Computed values

At the PET-OMat-S (machine-learned potential) level, In2 N5 Sc2 Y1 (space group No. 166) (R-3m-type order, 0% pairs of dissimilar atoms) shows a volume per atom of 12.8 Å³/atom. At the SevenNet-0 (machine-learned potential) level, Hg1 Ni1 Pb4 (space group No. 97) shows a volume per atom of 26.1 Å³/atom. According to DFT-r2SCAN, CaO2 (space group I4/mmm) has a volume per atom of 12.0 Å³/atom. According to DFT-r2SCAN, γ-ZrH (P = 6 GPa) has a volume per atom of 12.5 Å³/atom. Experimentally, ZrH (P42/mmc) at ambient pressure has a volume of 13.01 Å³/atom (diffraction). At the DFT-PBE level, Ge2 Hf1 O8 Si1 (space group No. 3) shows a volume per atom of 9.8 Å³/atom. At the CHGNet 0.3.0 (machine-learned potential) level, Bi1 Fe1 Li1 Nb1 O6 (space group No. 6) shows a volume per atom of 14.4 Å³/atom. According to DFT-PBEsol, GeTi2O6 (space group C2) has a volume per atom of 17.1 Å³/atom. According to DFT-PBEsol, Bh CoPt (space group No. 187) (P = 4 GPa) has a volume per atom of 12.9 Å³/atom. When CoPt (P4/mmm) at ambient pressure is measured, the volume is 13.34 Å³/atom (diffraction). According to SevenNet-0 (machine-learned potential), TiHf3C3N (space group R3m) has a volume per atom of 11.8 Å³/atom. At the PET-OMat-S (machine-learned potential) level, ordered InAs$_{0.5}$Sb$_{0.5}$ (space group No. 21) (uniaxial [100] strain of -1.5%) shows a volume per atom of 25.6 Å³/atom. At the Stillinger-Weber (force field) level, 24R-ZnS (biaxially strained by -1.5% in the (11-20) plane) shows a volume per atom of 19.5 Å³/atom. As measured, unstrained ZnS (4-layer polytype, P63mc) has a volume of 19.81 Å³/atom (diffraction). According to PET-OMat-S (machine-learned potential), Sr2PtO2S2 (space group Imm2) (at 3 GPa) has a volume per atom of 18.5 Å³/atom. According to DFT-PBEsol, Al4 Cu3 Pt1 (space group No. 123) (biaxially strained by -1.5% in the (001) plane) has a volume per atom of 13.3 Å³/atom. At the PBE+U level, Ba1 O9 Si3 V1 (space group No. 9) shows a volume per atom of 13.7 Å³/atom. At the MACE-MPA-0+D3(BJ) (machine-learned potential) level, Mo1 S3 Se1 W1 (space group No. 156) (biaxially strained by -0.5% in the (0001) plane) shows a volume per atom of 18.3 Å³/atom. According to DFT-PBE, Ga1 Nb3 (space group No. 221) has a volume per atom of 17.3 Å³/atom. Experiment gives Ga1 Nb3 (Pm-3n) a volume of 17.21 Å³/atom (diffraction). According to PET-MAD-S 1.6 (machine-learned potential), CuPt-ordered GaAs$_{0.5}$Sb$_{0.5}$ (uniaxial [0001] strain of -1%) has a volume per atom of 25.7 Å³/atom. At the PET-OMat-S (machine-learned potential) level, ordered W$_{0.5}$Mo$_{0.5}$Co$_{3}$ (space group No. 187) (P = 2.5 GPa) shows a volume per atom of 11.4 Å³/atom. At the DFT (LDA) level, MgSnS2 (space group P4mm) shows a volume per atom of 22.8 Å³/atom. According to PET-OMat-S (machine-learned potential), Ni3Cu3Sn2 (space group R-3m) (at 15 GPa) has a volume per atom of 12.5 Å³/atom. At the DFT (LDA) level, beta-Si$_{3}$N$_{4}$ (space group No. 176) shows a volume per atom of 10.3 Å³/atom. In experiments on Si3N4 (P63/m), the volume is 10.39 Å³/atom (150 K, diffraction). According to DFT-PBEsol, ordered Zr$_{0.5}$Ti$_{0.5}$Se$_{2}$ (space group No. 115) (P = 3 GPa) has a volume per atom of 21.2 Å³/atom. Experimentally, Zr0.5Ti0.5Se2 (P2/m) at ambient pressure has a volume of 23.13 Å³/atom (diffraction). At the PET-OMat-S (machine-learned potential) level, B2 Mn1 Nb1 (space group No. 38) shows a volume per atom of 10.1 Å³/atom. At the rev-vdW-DF2 level, ordered MoS$_{0.25}$Te$_{1.75}$ (space group No. 8) shows a volume per atom of 24.5 Å³/atom.